- In3B3N5P in P3m1: rev-vdW-DF2 mean atomic volume 11.4 A^3/atom
- NbWAs2P2 in #8, uniaxial strain ε = -3% along [001]: PET-OMat-S (machine-learned potential) mean atomic volume 16.6 A^3/atom
- KLiWCl6 in #216: SevenNet-l3i5 (machine-learned potential) mean atomic volume 26.3 A^3/atom
- Nb2CrSe4 in #12, uniaxial strain ε = +2% along [100]: r2SCAN (remark: doubtful) mean atomic volume 19.1 A^3/atom [experimental value: unstrained Nb2CrSe4 (C2/m): volume = 19.17 Å³/atom (diffraction)]
- CuGaW2O8 in P2, -1.2% uniaxial strain along [001]: PBEsol mean atomic volume 10.6 A^3/atom
- SmAlGe in #109: SevenNet-l3i5 (machine-learned potential) mean atomic volume 21.9 A^3/atom
- BaPbHf2O6 in #38: vdW-DF-cx mean atomic volume 14.3 A^3/atom
- Na2ScNiF7 in Imma: PBE+U mean atomic volume 13.6 A^3/atom
- PtNiGeSi in #99, (010) plane strained biaxially by +3%: PET-OMat-S (machine-learned potential) mean atomic volume 14.3 A^3/atom
- CsKAgAuCl6 in #131: PET-OMat-S (machine-learned potential) mean atomic volume 27.9 A^3/atom
- PtAg2 in #225: EAM (force field) mean atomic volume 18.5 A^3/atom
- 14H-SiC in P3m1: PET-OMAD-S (machine-learned potential) mean atomic volume 10.3 A^3/atom [experimental value: volume = 10.35 Å³/atom (diffraction)]
- hexagonal Li3P in P63/mmc: PBE mean atomic volume 14.8 A^3/atom [experimental value: volume = 14.63 Å³/atom (167 K, diffraction)]
- Be6Mn2FeNi20 in #225: PBE mean atomic volume 10.4 A^3/atom
- Ba2ZrTiO6 in #123, (001) plane strained biaxially by -1.2%: MACE-MPA-0 (machine-learned potential) mean atomic volume 14.0 A^3/atom
- Pb2SnTiO6 in #99, uniaxial strain ε = -3% along [100]: PBEsol mean atomic volume 13.1 A^3/atom
- Mo2SbTe3 in #156: PBE+D3(BJ) mean atomic volume 22.1 A^3/atom
- GeO2 in #20: PET-MAD-S 1.6 (machine-learned potential) mean atomic volume 16.1 A^3/atom [experimental value: GeO2 (P42/mnm): volume = 9.26 Å³/atom (diffraction)]
- ZnSnSb2 in I-42d: SCAN mean atomic volume 31.1 A^3/atom
- GeSnSSe in #160: SevenNet-l3i5 (machine-learned potential) mean atomic volume 25.1 A^3/atom
- theta-Al2O3 in C2/m: PBEsol mean atomic volume 9.5 A^3/atom [experimental value: volume = 9.37 Å³/atom (diffraction)]
- fcc Ag: r2SCAN mean atomic volume 17.3 A^3/atom [experimental value: volume = 17.05 Å³/atom (293 K, diffraction)]
- MnVN2Br2 in #187, (0001) plane strained biaxially by +0.75%: rev-vdW-DF2 mean atomic volume 17.4 A^3/atom
- PtCu3Al6 in #6: PET-MAD-S 1.6 (machine-learned potential) mean atomic volume 15.0 A^3/atom
- Al6P2As3Sb in #8: GFN1-xTB (tight binding) mean atomic volume 22.0 A^3/atom
- Zr2CN in #74: PBEsol mean atomic volume 12.3 A^3/atom
- Co2FeAl in #225, uniaxial strain ε = +1% along [001]: CHGNet 0.3.0 (machine-learned potential) mean atomic volume 11.6 A^3/atom
- RePt9 in #187: GFN1-xTB (tight binding) (remark: doubtful: it relaxed to a cell whose proportions differ from the given one's by over 8%) mean atomic volume 17.4 A^3/atom
- CuS in #131: LDA mean atomic volume 17.1 A^3/atom [experimental value: CuS (P63/mmc): volume = 16.82 Å³/atom (55 K, diffraction)]
- LiZn3B in #191, at 6 gigapascals: PBE mean atomic volume 12.9 A^3/atom
- Ti3SiO8 in #12: MACE-MPA-0 (machine-learned potential) mean atomic volume 9.9 A^3/atom
- ordered W0.5Mo0.5Se2 in #187, (0001) plane strained biaxially by +3%: GFN1-xTB (tight binding) mean atomic volume 20.4 A^3/atom